DFT results

With r2SCAN+U, we obtain for the nickel manganese oxide NiMnO$_{2}$ [R-3m] a bulk modulus of 185 GPa. Calculations on the barium iridium phosphide BaIrP [P2$_{1}$3] with DFT-PBE yield a bulk modulus of 93 GPa. Calculations on intermetallic ScNi$_{2}$ [Fd-3m] with DFT-PBE yield a bulk modulus of 142 GPa. Calculations on Tl2AlF5 [P4/mmm] with r2SCAN+rVV10 yield a bulk modulus of 37 GPa. With DFT (r2SCAN), we obtain for As1 C1 S2 Y4 [I4/mmm] a bulk modulus of 97 GPa. Calculations on AgPbI3 [P-31m] with r2SCAN+rVV10 yield a bulk modulus of 18 GPa. Calculations on the thallium mercury chloride TlHgCl$_{3}$ [P3$_{1}$21] with r2SCAN+rVV10 yield a bulk modulus of 16 GPa. Calculations on zinc-blende CdO with r2SCAN+rVV10 yield a bulk modulus of 111 GPa. When CdO (Fm-3m) is measured, the bulk modulus is 147 GPa (powder, high-pressure X-ray diffraction). With r2SCAN+U, we obtain for kotoite-type Mn$_{3}$(BO$_{3}$)$_{2}$ a bulk modulus of 130 GPa. Calculations on rhombohedral In$_{2}$O$_{3}$ with DFT-PBE yield a bulk modulus of 150 GPa. As measured, In2O3 (R-3c) has a bulk modulus of 215.1 GPa (hexagonal). With DFT (r2SCAN), we obtain for CuTaS3 [P21/m] a bulk modulus of 34 GPa. Calculations on the cobalt nickel boride Co$_{2}$Ni$_{4}$B$_{3}$ [I4/mcm] with DFT (r2SCAN) yield a bulk modulus of 273 GPa.